Computed values

HSE06 hybrid DFT gives the (11-20) surface of Hf2CoCuGe2 (space group R3m) (8.2 Å film) (remark: doubtful: the step to a band edge, which was taken from another method's bands, may not hold here) an ionization potential of 4.20 eV.
DFT (PBE) gives the (0001) surface of Lu (space group P63/mmc) (10.9 Å film) an average nearest-neighbour interatomic distance of 3.369 Å, a film thickness (nucleus to nucleus) of 8.142 Å and a minimum nearest-neighbour distance of 3.369 Å.
r2SCAN meta-GGA gives a neutral vacant O site (site 9 of 10) in kyanite (Al₂SiO₅) (cell size N_atoms = 32) a maximum host-atom displacement of 0.210 Å.
DFT (PBEsol) predicts that trigonal InGa₂SbAs₂ (space group P3m1) (remark: doubtful) has a N(E) within ~0.4 eV of E_F of 0.046 states/eV per atom.
PET-OMAD-S (machine-learned potential) predicts that Al5P4As (space group Imm2) has a lowest q = 0 optical phonon frequency ν_opt (minus sign if imaginary) of 83.79 cm⁻¹.
r2SCAN+D3(BJ) predicts that Te on the Sb site (site 2 of 6) in monoclinic GaAl₅Sb₆ (space group Cm) (16.7% Te doping) has a calculated widest DOS gap near the Fermi level E_F of 1.068 eV and a calculated gap between the highest occupied and lowest unoccupied levels of 0.000 eV.
r2SCAN+rVV10 gives a two-dimensional structure of WMoSe₄ a CBM depth below vacuum of 3.87 eV.
DFT (PBE) predicts that the (100) facet of orthorhombic In₂AsSb (space group Pmn2₁) (thickness t = 9.1 Å) has a CBM depth below vacuum of 4.00 eV.
DFT (PBEsol) gives orthorhombic BaNiF₄ (space group Cmc2₁) a maximum spin magnetic moment on a single atom of 1.683 μ_B. Experimentally, it has an ordered moment of 1.96 μB (orthorhombic, for Ni, 4.2 K).
HSE06 hybrid DFT predicts that tetragonal MgZnO₂ (space group P4/mmm) has a calculated band gap E_g of 3.46 eV. When MgZnO2 (alloy, P63mc) is measured, the band gap is 4.5 eV (film).
DFT-LDA predicts that Ta on the Ir site in rutile IrO₂ (substituted fraction x = 1/8) has a N(E) within ~0.4 eV of E_F of 0.404 states/eV per atom.
optB88-vdW predicts that a (111) film of La3In (about 9 Å thick, with Al for the outermost In) has a N(E) within ~0.2 eV of E_F of 1.413 states/eV per atom.
PET-OMat-S (machine-learned potential) gives In on the Zn site in cubic ZnO (space group F-43m) (substituted fraction x = 1/16) an energy of substitution of 0.81 eV.
BLYP+D3 gives Ge on the Ga site (next to 1 Ga and 3 Se) in hexagonal Ga₂SeS (space group P-6m2) (substituted fraction x = 1/16) (remark: doubtful: it includes the strain energy of another functional's geometry) an energy of substitution of 1.62 eV.
DFT (PBE) gives the (110) facet of monoclinic K₃GaP₂ (space group C2/c) (thickness t = 21.8 Å) an average nearest-neighbour interatomic distance of 2.725 Å, a film thickness (nucleus to nucleus) of 19.05 Å and a minimum nearest-neighbour distance of 2.163 Å.
DFT (PBEsol) predicts that Pd substituting for Li (site 2 of 2) in Li2TaNbO6 (space group R3) (1 in 8) has an energy of substitution of 5.38 eV.
DFT (PBEsol) predicts that the (010) facet of orthorhombic CoNiAs₂ (space group Pnnm) (thickness t = 12.5 Å) has a calculated band gap E_g of 0.00 eV.
DFT (PBEsol) gives a (010) film of Li2Ga (about 9 Å thick, with Cd for the outermost Li) (remark: doubtful) a N(E) within ~0.2 eV of E_F of 0.459 states/eV per atom.
SCAN predicts that rhombohedral LaIr₃ (space group R-3m) (remark: doubtful: it includes the strain energy of another functional's geometry) has a formation energy per atom of -0.59 eV per atom.
DFT-LDA gives a neutral Sb interstitial in trigonal GaAlAsSb (space group P3m1) (-2% biaxial strain in the (0001) plane of the ordered structure, 36-atom supercell) a maximum host-atom displacement of 2.585 Å.
DFT (PBE) gives orthorhombic ScNbSi₂ (space group Pmn2₁) (remark: doubtful) a modulus of rigidity (Hill average) of 94.25 GPa, a polycrystalline Young's modulus (Hill) of 230.4 GPa, an isotropic Poisson ratio (VRH) of 0.222, a v_L (polycrystal) of 7.366 km/s, a polycrystalline shear wave velocity of 4.403 km/s and a Θ_D (elastic) of 569.0 K.
r2SCAN meta-GGA gives a neutral N interstitial in B20 PtAl (space group P213) (32-atom cell, from the pure elements) (remark: doubtful: it includes the strain energy of another functional's geometry) a formation energy E_f of 2.44 eV.
SevenNet-l3i5 (machine-learned potential) predicts that Ti2ZrNbO8 (space group C222) has a modulus of rigidity (Hill average) of 31.33 GPa, a polycrystalline Young's modulus (Hill) of 88.31 GPa, a largest normal-mode wavenumber at the simulation cell's Brillouin-zone center of 740.5 cm⁻¹, an isotropic Poisson ratio (VRH) of 0.409, a v_L (polycrystal) of 6.875 km/s and a polycrystalline shear wave velocity of 2.693 km/s.
r2SCAN meta-GGA predicts that Cd on the Hg site in tetragonal LaHg (space group P4/mmm) (biaxial ε_∥ = +3% on (001), 25% Cd) has a N(E) within ~0.4 eV of E_F of 1.094 states/eV per atom.
r2SCAN+rVV10 predicts that a two-dimensional structure of 1T-TiSe₂ (space group P-3m1) (4-layer stack) has a N(E) within ~0.2 eV of E_F of 0.238 states/eV per atom.
DFT-LDA gives a two-dimensional structure of monoclinic BiSbS₃ (space group Cm) (1 ML) a calculated band gap E_g of 1.02 eV.
r2SCAN meta-GGA gives the (010) surface of InAlN2 (space group Pmc21) (17.3 Å film) (remark: doubtful: it includes the strain energy of another functional's geometry) a surface formation energy of 1.71 J/m^2.
PBEsol0 gives the (010) surface of YSc2In2N5 (space group Imm2) (9.2 Å film) a calculated band gap E_g of 2.66 eV.
SevenNet-l3i5 (machine-learned potential) predicts that the (001) facet of monoclinic NiCu₆ (space group C2/m) (thickness t = 7.6 Å) has a surface formation energy of 1.58 J/m^2.
PBE0@PBE predicts that the (110) facet of 3C-SiC (space group F-43m) (6.2 Å film with H-terminated surfaces) has an ionization potential of 6.15 eV.
rSCAN predicts that tetragonal TiRuO₄ (space group P-42₁m) has a N(E) within ~0.4 eV of E_F of 0.492 states/eV per atom.
r2SCAN meta-GGA gives the (11-20) facet of rhombohedral IrCu (space group R-3m) (thickness t = 6.7 Å) a N(E) within ~0.2 eV of E_F of 1.266 states/eV per atom.